Computed values

Fe₂OS [R-3m]
functional: vdW-DF
remark: not the ground state
formation enthalpy: -0.68 eV per atom

cubic Na₂MoO₄, +0.5% uniaxial strain along [001]
functional: r²SCAN
remark: without LO-TO splitting
maximum zone-center phonon frequency (no LO-TO splitting): 909 cm^-1
lab value: unstrained Na2MoO4 (cubic spinel, Fd-3m): highest zone-centre phonon 888 cm⁻¹ (powder, 300 K, Raman spectroscopy)

SrLaGaO₄ [I4mm], -0.5% biaxial strain in the (100) plane
functional: PET-MAD-S 1.6 (machine-learned potential)
cell volume per atom: 13.2 A^3/atom

Ag₂Cu₃ [R-3m]
functional: SevenNet-l3i5 (machine-learned potential)
isotropic shear modulus μ (Hill approximation): 30.68 GPa
Young's modulus E in the Hill approximation: 84.50 GPa
elastic stiffness coefficient c11: 173.1 GPa
elastic stiffness coefficient c12: 100.4 GPa
elastic stiffness coefficient c13: 78.74 GPa
elastic stiffness coefficient c33: 172.0 GPa

BaAl₂ZrO₆ [R32], at 4.5 GPa
functional: PBE
me*: 1.74 m_e

monoclinic SrC₂, -3% uniaxial strain along [001]
functional: optB88-vdW
calculated smallest direct gap: 2.404 eV

Sr₂RuNbO₆ [P4/mmm]
functional: SevenNet-0 (machine-learned potential)
B0: 158 GPa

RuCuAl₂ [Cmmm]
functional: PET-MAD-S 1.6 (machine-learned potential)
isotropic shear modulus μ (Hill approximation): 99.81 GPa
Young's modulus E in the Hill approximation: 247.4 GPa
polycrystalline Poisson's ratio ν (Hill average): 0.239
speed of sound (longitudinal, polycrystalline): 6.470 km/s
transverse sound velocity vt of the polycrystalline aggregate: 3.787 km/s
Debye temperature ΘD from the average sound velocity: 531.1 K

ordered W₀.₅Mo₀.₅Se₂, freestanding sheet, -1% biaxial strain in its plane
functional: PET-MAD-S 1.6 (machine-learned potential)
energy relative to the unstrained structure: 2.963 meV atom⁻¹
average in-plane stress (tensile positive): -1.508 N/m

ordered Ga₀.₇₅Al₀.₂₅P₀.₈₇₅As₀.₁₂₅ [P3m1]
functional: r²SCAN
calculated band-gap energy: 1.61 eV

ordered Na₀.₅K₀.₅NbO₃ [R3]
functional: WC
calculated smallest direct gap: 1.891 eV

anatase-type SnO₂, -1.2% biaxial strain in the (001) plane
functional: r²SCAN
calculated band-gap energy: 2.43 eV
lab value: SnO2 (P42/mnm): band gap 3.6 eV (n-type)

Pb2GeSi5 [Cmm2], +1.6% uniaxial strain along [001]
functional: PBE
remark: doubtful
average DOS within approximately ±0.2 eV of the Fermi level: 0.086 states/eV per atom

Mo3Ru6Ni [P3m1], +1.5% uniaxial strain along [1-100]
functional: PBEsol
lattice parameter c: 21.47 angstrom
theoretical density: 11.47 g/cm3
mean distance to the closest neighbouring atom: 2.614 angstrom
shortest Ru–neighbor distance in the first coordination shell: 2.533 angstrom
maximum first-shell Ru–neighbour separation r_max: 2.739 angstrom
average strain perpendicular to the loading direction: -0.477 %

SrTiO₂ [R3m]
functional: vdW-DF-C09
calculated band-gap energy: 0.00 eV

NaScO2 [I41/amd], at 1.5 GPa
functional: HSE06
calculated band-gap energy: 5.33 eV

Sr2HfTiO6 [P4/mmm]
functional: revPBE
remark: doubtful: it includes the strain energy of another functional's geometry
formation enthalpy: -3.21 eV per atom

GdNi₂B₂ [C2/c]
functional: PBE+U
unit-cell edge length a: 8.443 angstrom
b lattice parameter: 5.375 angstrom
lattice parameter c: 6.835 angstrom
lattice angle β of the conventional cell: 127.0 degrees

AlN [P-6m2]
functional: HSE03
calculated band-gap energy: 2.79 eV
lab value: AlN (phase not stated): band gap 6.2 eV (298 K, second group's measurement, ±0.1 eV, optical absorption)

ordered CuIn₀.₇₅Ga₀.₂₅O₂ [P-3m1], +1.5% biaxial strain in the (0001) plane, other dimensions held
functional: PBEsol
mean distance to the closest neighbouring atom: 1.919 angstrom
shortest Cu–neighbor distance in the first coordination shell: 1.837 angstrom
maximum first-shell Cu–neighbour separation r_max: 1.838 angstrom

Fe₂CoNi [Pmmm], -2% biaxial strain in the (001) plane
functional: EAM (force field)
energy relative to the unstrained structure: 8.219 meV atom⁻¹
half-trace of the in-plane stress tensor (compression negative): -5.957 GPa

CsCl-type MgY
functional: PBE
cell volume per atom: 27.5 A^3/atom
lab value: volume 27.20 Å³/atom (diffraction)

Ti₂CuAl₃ [Cm], +0.75% biaxial strain in the (010) plane
functional: EAM (force field)
energy relative to the unstrained structure: 0.483 meV atom⁻¹
half-trace of the in-plane stress tensor (compression negative): 0.618 GPa

GaAl₂PAs₂ [P3m1], +1.5% biaxial strain in the (0001) plane
functional: PBE
lowest zone-center optical phonon frequency (negative if imaginary): 68.27 cm^-1

EuMg₂Bi₂ [P-3m1], +2.4% biaxial strain in the (0001) plane, other dimensions held
functional: LDA
average DOS within approximately ±0.2 eV of the Fermi level: 0.834 states/eV per atom
electron spin polarization in an energy window around EF: 97.19 %
largest on-site spin moment: 6.831 Bohr magnetons

C [R-3]
functional: PBEsol
remark: doubtful: it includes the strain energy of another functional's geometry
relative energy (diamond lattice taken as zero): 797.6 meV atom⁻¹

Bi₂O₃ [Fd-3m], +1% biaxial strain in the (111) plane
functional: HSE06@PBE
calculated smallest direct gap: 4.057 eV
lab value: unstrained Bi2O3 (β, tetragonal, P-421c): band gap 2.58 eV

CuGaBSe₄ [I-4]
functional: WC
average DOS within approximately ±0.2 eV of the Fermi level: 0.442 states/eV per atom

AlIn3N4 [Cm], -2.25% biaxial strain in the (010) plane
functional: LDA
calculated band-gap energy: 0.68 eV

Mn₆Sn₄C [P6₃/mmc]
functional: PBE
magnetic moment per atom: 1.08 μ_B/atom

Ti2W2MoS10, sheet, on the lattice of Nb2W2MoS10
functional: HSE06
IP: 6.51 eV

MoVSn2Se8 [P2/m]
functional: rev-vdW-DF2
shortest V–neighbor distance in the first coordination shell: 2.474 angstrom
maximum first-shell V–neighbour separation r_max: 2.525 angstrom